DFT-r2SCAN gives Ni3Ga (Pm-3m) an incompressibility of 203 GPa.
DFT-r2SCAN predicts that BeCdSe$_2$ (I$\bar{4}$2d, #122) has an incompressibility of 64 GPa.
r2SCAN+rVV10 predicts that Ba$_2$InSbTe$_5$ (Pnma, #62) has an incompressibility of 33 GPa.
DFT-r2SCAN predicts that TaNb5C4 (C2/m) has an incompressibility of 251 GPa.
r2SCAN+rVV10 predicts that SiSe (P21/c) has an incompressibility of 28 GPa.
DFT-r2SCAN gives indium vanadate (InVO$_4$) (Cmcm, #63) an incompressibility of 88 GPa. In experiments on it, the bulk modulus is 69 GPa (powder, synchrotron X-ray diffraction in a diamond-anvil cell).
DFT-r2SCAN gives BaCaTi2O6 (Pmm2) an incompressibility of 113 GPa.
r2SCAN+rVV10 gives Cu2InGaTe4 (I-4) an incompressibility of 55 GPa.
DFT-r2SCAN gives FeB-type hafnium monosilicide an incompressibility of 159 GPa.
r2SCAN+rVV10 gives Cd$_3$Te$_4$Zn (P$\bar{4}$3m, #215) an incompressibility of 45 GPa.
DFT-PBEsol predicts that La$_5$NaTe$_8$ (I$\bar{4}$, #82) has an incompressibility of 51 GPa.
DFT-PBEsol predicts that Nd₄AsTe₃ (Cmmm, No. 65) has an incompressibility of 67 GPa.
DFT-r2SCAN predicts that Ag$_2$NaZn$_3$ (P6/mmm, #191) has an incompressibility of 67 GPa.
DFT-r2SCAN gives Sr2Ir2Ge (C2/c) an incompressibility of 88 GPa.
DFT-r2SCAN predicts that Fe$_2$Ge$_2$Sm (I4/mmm, #139) has an incompressibility of 111 GPa.
DFT-r2SCAN predicts that BiCa$_2$Pd$_2$ (Fdd2, #43) has an incompressibility of 59 GPa.
r2SCAN+rVV10 gives Hg$_4$Te$_5$Zn (R3m, #160) an incompressibility of 44 GPa.
DFT-r2SCAN gives Y2FeSbO7 (Imma) an incompressibility of 187 GPa.
DFT-r2SCAN predicts that Ag$_3$GeO$_4$ (P$\bar{1}$, #2) has an incompressibility of 54 GPa.
DFT-r2SCAN gives Ga$_3$Li$_3$Pd$_2$ (R3m, #160) an incompressibility of 88 GPa.
DFT-r2SCAN gives Cu$_4$Te$_4$Ti (I$\bar{4}$2m, #121) an incompressibility of 57 GPa.
r2SCAN+rVV10 predicts that GeSc$_2$Te$_4$ (R$\bar{3}$m, #166) has an incompressibility of 34 GPa.
r2SCAN+D4 gives Li5BiS4 (Immm) an incompressibility of 41 GPa.
DFT-PBEsol gives C49-titanium disilicide an incompressibility of 142 GPa. In the lab, TiSi2 (Fddd) shows a bulk modulus of 148.9 GPa (single crystal, Hill average of Nakamura's measured elastic constants).
DFT-r2SCAN predicts that AlB2-type NbB2 (P6/mmm) has an incompressibility of 296 GPa.
DFT-r2SCAN gives Ga$_2$Pd (Fm$\bar{3}$m, #225) an incompressibility of 111 GPa.
DFT-r2SCAN gives Ru$_2$ScTi (Fm$\bar{3}$m, #225) an incompressibility of 191 GPa.
DFT-r2SCAN predicts that Zr5InPb3 (P63/mcm) has an incompressibility of 104 GPa.
DFT-r2SCAN predicts that C$_3$Hf$_2$Zr (P$\bar{3}$m1, #164) has an incompressibility of 240 GPa.
r2SCAN+rVV10 gives Ga$_2$O$_{11}$Si$_4$ (P$\bar{1}$, #2) an incompressibility of 68 GPa.
r2SCAN+rVV10 gives Se$_2$Te (C2, #5) an incompressibility of 22 GPa.
DFT-r2SCAN predicts that CaF$_6$Ge (R$\bar{3}$, #148) has an incompressibility of 12 GPa.